Computed values

formula  space group  system  method  remark  result  experiment
Ag2CuSb  Pmn21, No. 31  -  DFT (r2SCAN)  -  E_form 0.12 eV per atom  -
Ba3ZrTi2O9  Cmm2, No. 35  (100) biaxial strain, ε = -0.8%  DFT (r2SCAN)  -  electron band mass 0.68 m₀  -
Li2FeP2S6  P312, No. 149  ε_biax = +1.5% in the (0001) plane, all other strains zero  DFT (PBEsol)  -  mean distance to the closest neighbouring atom 2.201 Å; shortest Li–neighbor distance in the first coordination shell 2.621 Å; largest Li–ligand distance in the first coordination shell 2.687 Å  -
TiNbN2  C2/m  +0.75% uniaxial strain along [010]  DFT (PBEsol)  -  near-Fermi-level density of states (DOS, window half-width ≈ 0.2 eV) 0.406 states/eV per atom; strain energy Es 0.644 meV/atom; σ (uniaxial, tension positive) 2.975 GPa  -
V4O  Pm-3m, No. 221  cell parameters taken from V4N  DFT (r2SCAN)  -  near-Fermi-level density of states (DOS, window half-width ≈ 0.2 eV) 1.203 states/eV per atom  -
TiVO4  Pmn21, No. 31  -  DFT (LDA)  -  magnetic moment per atom 0.17 μB/atom  -
Co2InSn  P21, No. 4  under 4 GPa pressure  DFT (PBE)  -  magnetic moment per atom 0.29 μB/atom  -
CaMg3H8  Immm  at 4.5 GPa  GLLB-SC  -  electron band mass 0.63 m₀  -
Cr3MnS4  P2/m, No. 10  -  DFT (PBEsol)  not the ground state  E_form -0.53 eV per atom  -
Zn2AsH  P4/mmm, No. 123  -  DFT (PBEsol)  -  volume 13.9 Å³/atom  -
WSeTe  -  freestanding sheet, under an in-plane biaxial strain of -0.5%  DFT (PBEsol)  -  frequency of the lowest Γ-point optical mode (negative values denote imaginary frequencies) 140.2 cm-1  -
BiAs3SeTe5  Cm, No. 8  -  HSE06+D3(BJ)-ATM  doubtful: the step to a band edge, which was taken from another method's bands, may not hold here  calculated lowest direct bandgap 0.563 eV  -
Ga7AlAs8  P-4m2, No. 115  -  DFT (PBE)  doubtful: it includes the strain energy of another functional's geometry  E_form -0.35 eV per atom  -
Re6Pb2MnO18  R-3m, No. 166  -  PBE+U  -  volume 13.6 Å³/atom  -
MgO  Fm-3m  -  MACE-MPA-0 (machine-learned potential)  -  volume 9.6 Å³/atom  volume 9.34 Å³/atom (diffraction)
ZrTiMo4N6  P-3m1, No. 164  (0001) biaxial strain, ε = +1.5%  PET-OMAD-S (machine-learned potential)  -  strain energy Es 7.334 meV/atom; average in-plane normal stress (+ tensile, − compressive) 7.526 GPa  -
WMoSe2Te2  Pm, No. 6  +2% uniaxial deformation along [100]  rev-vdW-DF2  -  volume 23.6 Å³/atom  -
TaCo2  Fd-3m, No. 227  ε_biax = +1% in the (111) plane, all other strains zero  DFT (PBEsol)  -  mean distance to the closest neighbouring atom 2.487 Å; shortest Ta–neighbor distance in the first coordination shell 2.752 Å; largest Ta–ligand distance in the first coordination shell 2.895 Å  -
D019 Ti3Ga  -  +1.5% [11-20] uniaxial strain, lateral dimensions fixed  DFT (r2SCAN)  without LO-TO splitting  top zone-centre optical mode 288 cm-1  -
Sr3CrN3  P63/m, No. 176  -  DFT (PBE)  -  volume 19.9 Å³/atom  -
AgHgAsS3  Cc  -1% biaxial strain in the (001) plane  PBE+D3(BJ)  -  electron band mass 0.56 m₀  -
BiVSe4  P2/m, No. 10  -  PBE+D3(BJ)  -  lattice constant a 5.519 Å; b-axis length 3.636 Å; unit cell dimension c 6.928 Å; calculated density 6.891 g/cm^3; mean distance to the closest neighbouring atom 2.556 Å; lattice parameter β (conventional cell) 93.52 degrees  -
CuSbTe2  R3m, No. 160  under 2 GPa pressure  DFT (LDA)  -  near-Fermi-level density of states (DOS, window half-width ≈ 0.2 eV) 0.451 states/eV per atom; avg. Fermi velocity vF 4.812 10⁵ m/s  -
Na2LaNdO4  I-4m2, No. 119  -  r²SCAN+D4  -  magnetic moment per atom 0.38 μB/atom  -